DFT results

formula  space group  system  method  remark  result  lab value
Y5Ti3Sb8  R-3m  -  PBEsol  -  cell volume per atom 25.5 Å^3/atom  -
6H hexagonal perovskite Ba3SrTa2O9  -  -  MACE-MPA-0 (machine-learned potential)  -  cell volume per atom 17.0 Å^3/atom  volume 16.35 Å³/atom (diffraction)
SrTiNiAs2  I-4m2  -  r²SCAN  -  C33 93.04 GPa; C44 22.72 GPa; ν_H 0.314; longitudinal wave velocity of the polycrystalline aggregate 4.439 km s⁻¹; aggregate shear-wave velocity V_S 2.310 km s⁻¹; elastic Debye temperature θ_D 282.1 K  -
ordered HgS0.25Te0.75  R3m  -  Stillinger-Weber (force field)  -  cell volume per atom 31.3 Å^3/atom  -
ordered Mg0.5Hg0.25Zn0.25S  R3m  R3m order with 10% unlike pairs  LDA  doubtful: it includes the strain energy of another functional's geometry  heat of formation -1.05 eV per atom  -
chalcopyrite cadmium silicon phosphide  -  -  PBEsol  -  cell volume per atom 20.8 Å^3/atom  -
KBiHf2O6  R3  -  DSH  -  calculated E_g (direct) 5.945 eV; median optical excitation energy 9.683 eV  -
Cs3Cl2Br  P-6m2  -  LDA  -  C33 35.83 GPa; C44 12.10 GPa; ν_H 0.332; longitudinal wave velocity of the polycrystalline aggregate 2.707 km s⁻¹; aggregate shear-wave velocity V_S 1.358 km s⁻¹; elastic Debye temperature θ_D 132.6 K  -
copper aluminum disulfide  P1  -  r²SCAN  -  strong-absorption onset (α = 10 μm⁻¹) 2.986 eV; reflectance R at λ = 589 nm 22.08 %; real refractive index (589 nm) 2.771; k at 589 nm 0.063; real refractive index (193 nm) 2.876; k at 193 nm 1.295  CuAlS2 (chalcopyrite, I-42d): refractive index 2.4
Na2AgTl3S6  C2/m  +1.5% biaxial strain in the (001) plane  sX-LDA  -  calculated E_g (direct) 0.901 eV  -
ordered PbS0.5Se0.25Te0.25  P3m1  -  PBEsol  -  effective mass of electrons 0.41 m₀  -
BaTiRuO6  P-31m  -  PBEsol  -  mean density of states in a window of roughly ±0.4 eV centred on E_F 0.773 states/eV per atom; energy relative to the P312 ordering 51.44 meV per atom  -
LuVPO  Pmma  -  SevenNet-l3i5 (machine-learned potential)  -  cell volume per atom 16.4 Å^3/atom  -
Fe5CoNi  Cm  -3% biaxial strain in the (100) plane  PBEsol  -  mean density of states in a window of roughly ±0.2 eV centred on E_F 0.996 states/eV per atom; electron spin polarization in an energy window around E_F -41.33 %; maximum local spin moment 2.523 μB; energy relative to the unstrained structure 19.93 meV per atom; mean biaxial stress (tension positive) -9.174 GPa  -
Ge7SiC8  R3m  at 1 GPa  rev-vdW-DF2  -  mean density of states in a window of roughly ±0.4 eV centred on E_F 0.162 states/eV per atom  -
FeAu4PdSb  P4/mmm  -  HSE06  not the ground state  net magnetization 0.00 μ_B/atom  -
CaPdCuGa2  I-4m2  at 2.5 GPa  HSE03  -  calculated band gap 0.00 eV  -
Y3ScGa2Se6  Cm  -  r²SCAN  -  cell volume per atom 24.3 Å^3/atom  -
NbSn3S5Se3  Cm  at 1 GPa  MS1  -  mean density of states in a window of roughly ±0.4 eV centred on E_F 0.300 states/eV per atom  -
red lead  Pbam  at 6 GPa  HSE06  -  calculated E_g (direct) 2.014 eV; harmonic average of the effective mass of holes over crystal directions 0.347 m₀  -
Ta2CoCu  I4/mmm  -  PBEsol  -  minimum optical phonon frequency ω_min at the Γ point (imaginary modes negative) 90.79 cm^-1  -
Pd2PtZn2O8  C2/m  -  HSE06  -  strong-absorption onset (α = 10 μm⁻¹) 2.898 eV; reflectance R at λ = 589 nm 22.91 %; real refractive index (589 nm) 2.837; k at 589 nm 0.000; real refractive index (193 nm) 2.048; k at 193 nm 1.842  -
TiPd2  I4/mmm  -1.5% uniaxial strain along [100]  r²SCAN  -  c 8.661 angstrom; ρ 9.422 g cm⁻³; mean nearest-neighbour distance 2.677 angstrom; distance from palladium to the closest atom in its first coordination shell 2.677 angstrom; first-shell Pd bond distance (max.) 3.316 angstrom; avg. transverse strain ε_T 0.868 %  unstrained TiPd2 (MoSi2 type, I4/mmm): a = 3.24, c = 8.48 Å
tantalum diselenide  R-3m  +2.4% uniaxial strain along [1-100]  r2SCAN+D3(BJ)  -  mean density of states in a window of roughly ±0.2 eV centred on E_F 0.561 states/eV per atom; mean magnitude of the group velocity on the Fermi surface 4.888 10⁵ m/s; energy relative to the unstrained structure 4.832 meV per atom; stress along the uniaxial loading direction (positive for tension) 2.818 GPa  -
CoPtPd2  Pmm2  -  PBEsol  -  ν_H 0.324; longitudinal wave velocity of the polycrystalline aggregate 4.970 km s⁻¹; aggregate shear-wave velocity V_S 2.537 km s⁻¹; elastic Debye temperature θ_D 352.6 K  -
MnFeCo2Pb2  Pmc21  on the lattice of MnFeCo2Ge2  PBEsol  -  net magnetization 0.94 μ_B/atom  -
MgYPd5AsP  P4mm  -  HSE06  -  mean density of states in a window of roughly ±0.2 eV centred on E_F 0.157 states/eV per atom  -
ordered Sn0.5Si0.5C3  Amm2  -1% uniaxial strain along [010]  r2SCAN+rVV10  -  energy relative to the unstrained structure 0.156 meV per atom; stress along the uniaxial loading direction (positive for tension) -0.236 GPa  -
LiIrSn2O6  R3  -  HSE06  -  cell volume per atom 11.2 Å^3/atom  -
V2FeIr9  P4/mmm  -  SevenNet-0 (machine-learned potential)  not the ground state  minimum optical phonon frequency ω_min at the Γ point (imaginary modes negative) 57.19 cm^-1  -
CaNbVO6  Cm  +4.5% shear strain between [010] and [100]  r²SCAN  doubtful  harmonic average of the effective mass of holes over crystal directions 3.620 m₀  -
CaZnSSe  R3m  -  PBEsol  -  effective mass of electrons 0.15 m₀  -